Calculations on germanium carbide [I-4m2, No. 119] with GFN1-xTB (tight binding) yield an electronic density of states near the Fermi level (within about 0.2 eV) of 0.179 states/eV per atom.
With r2SCAN, we obtain for Y2Re2AlSb [Amm2, No. 38] an electronic density of states near the Fermi level (within about 0.2 eV) of 0.643 states/eV per atom.
With PBE, we obtain for ScAlTe2H2 [Pmm2, No. 25] (16 GPa) an electronic density of states near the Fermi level (within about 0.2 eV) of 0.162 states/eV per atom.
Calculations on WSe3 [Pm-3m] with PBE+D3(BJ) yield an electronic density of states near the Fermi level (within about 0.2 eV) of 0.695 states/eV per atom, a ⟨vF⟩ of 5.819 10⁵ m/s and a structural energy difference relative to the P4/ncc form of 323.1 meV atom⁻¹.
Calculations on WMoN2 [Pmm2] (+3% biaxial strain in the (001) plane, other dimensions held) with r2SCAN yield an electronic density of states near the Fermi level (within about 0.2 eV) of 0.547 states/eV per atom and a ⟨vF⟩ of 5.117 10⁵ m/s.
With revPBE, we obtain for LiNbS3 [R-3c, No. 167] (16 GPa) (remark: doubtful) an electronic density of states near the Fermi level (within about 0.2 eV) of 0.106 states/eV per atom.
With LDA, we obtain for Fe4Co3Ni [Cmmm, No. 65] ((001) plane strained biaxially by -1.5%) an electronic density of states near the Fermi level (within about 0.2 eV) of 0.963 states/eV per atom, an electron spin polarization in an energy window around EF of -60.27 %, a highest spin moment of any atom of 2.612 Bohr magnetons, a strain-induced change in total energy of 6.271 meV atom⁻¹ and a mean in-plane normal stress in the tension-positive convention of -6.191 GPa.
With PBE, we obtain for L12 Fe3Pt [Pm-3m, No. 221] (6 GPa) an electronic density of states near the Fermi level (within about 0.2 eV) of 1.078 states/eV per atom, an electron spin polarization in an energy window around EF of -53.03 % and a highest spin moment of any atom of 2.653 Bohr magnetons. Experiment gives Fe3Pt (Pm-3m) at ambient pressure an ordered moment of 2.7 μB (for Fe).
Calculations on FeCoPd2 [Fm-3m, No. 225] with PBE yield an electronic density of states near the Fermi level (within about 0.2 eV) of 1.259 states/eV per atom, a ⟨vF⟩ of 2.582 10⁵ m/s, an electron spin polarization in an energy window around EF of -84.98 % and a highest spin moment of any atom of 3.254 Bohr magnetons.
With rev-vdW-DF2, we obtain for MoReSe4 [P-6m2, No. 187] an electronic density of states near the Fermi level (within about 0.2 eV) of 0.595 states/eV per atom and an electron spin polarization in an energy window around EF of 9.29 %.
Calculations on LaNbS4 [Cm, No. 8] (1.5 GPa) with PBE yield an electronic density of states near the Fermi level (within about 0.2 eV) of 0.533 states/eV per atom.
With PBE, we obtain for Mo3Pt [Pm-3m, No. 221] an electronic density of states near the Fermi level (within about 0.2 eV) of 0.855 states/eV per atom.